With HSE06@PBE, we obtain for a sheet of As2SSe2 (space group Cm) (2 layers) (remark: doubtful) an ionization energy of 5.45 eV. Calculations on the (11-20) surface of PdNiSi4 (space group R-3m) (7.9 Å film) with DFT-PBEsol yield a mean distance to the nearest neighbour of 2.359 Å, a distance between the film's outermost nuclei of 6.077 Å and a shortest distance between two atoms of 2.281 Å. With EAM (force field), we obtain for a (010)-oriented Ta2Mo3 surface (space group Fmmm) (t_film = 9.2 Å) a surface energy of 2.09 J/m2. Calculations on a thin (10-10)-oriented layer of Ru (around 9 angstroms thick, outermost ruthenium swapped out for molybdenum) with DFT (LDA) yield a mean distance to the nearest neighbour of 2.605 Å, a height between the outermost atoms of 7.649 Å and a distance from a replaced site to the nearest atom of the rest of the film of 2.605 Å. Calculations on the (110) surface of Mo (space group Im-3m) (4.5 Å film) with DFT-r2SCAN yield a work function of 4.44 eV. In experiments on the (110) surface of Mo (Im-3m), the work function is 4.95 eV ((110) face). With HSE06@PBE, we obtain for Sn3S2Se4 (space group Cm) a calculated smallest direct gap of 1.289 eV. Calculations on a (110)-oriented WGeSi surface (space group P4/mmm) (t_film = 9.2 Å) with WC yield a work function of 4.49 eV. Calculations on the (010) surface of Ta2W2Mo (space group Fmm2) (6.8 Å film) with DFT-PBE (remark: doubtful) yield a density of states within about 0.2 eV of the Fermi level of 0.956 states/eV per atom. Calculations on a (11-20)-oriented SiSn surface (space group R-3m) (d_slab = 8.5 Å, hydrogen termination) with PW91 yield an electron affinity of 3.61 eV. With PBE+D3(BJ), we obtain for a sheet of GaTeCl (space group Pnnm) (1 layer) a cleavage energy of 0.26 J/m2. With DFT-PBE, we obtain for the (010) surface of Hf3WO8 (space group Cmmm) (6.9 Å film) a density of states within about 0.2 eV of the Fermi level of 0.519 states/eV per atom. With DFT (LDA), we obtain for 3C-SiC (space group F-43m) a volume of 10.2 Å³/atom. Measurements on it find a volume of 10.35 Å³/atom (diffraction). With DFT-PBEsol, we obtain for a neutral palladium-on-lithium antisite defect in Li2PdH4 (space group I4/mmm) (relative to the pure elements, supercell of 28 atoms) a formation energy of 1.92 eV. Calculations on TiGeSi (space group C2/c) with MACE-MPA-0 (machine-learned potential) yield a volume of 15.0 Å³/atom. With DFT-PBEsol, we obtain for the (100) surface of Ge3C (space group P-4m2) (9.1 Å film) a mean distance to the nearest neighbour of 2.142 Å, a distance between the film's outermost nuclei of 8.639 Å and a shortest distance between two atoms of 1.925 Å. Calculations on MnFeNi2 (space group Pmmm) with MACE-MPA-0 (machine-learned potential) (remark: doubtful: it relaxed to a cell whose proportions differ from the given one's by over 8%) yield a shear modulus (Hill average) of 88.98 GPa, a Young's modulus (Hill average) of 223.6 GPa, a Poisson's ratio (Hill average) of 0.257, a longitudinal speed of sound in a polycrystal of 5.763 km/s, a transverse speed of sound in a polycrystal of 3.297 km/s and an elastic Debye temperature of 482.2 K.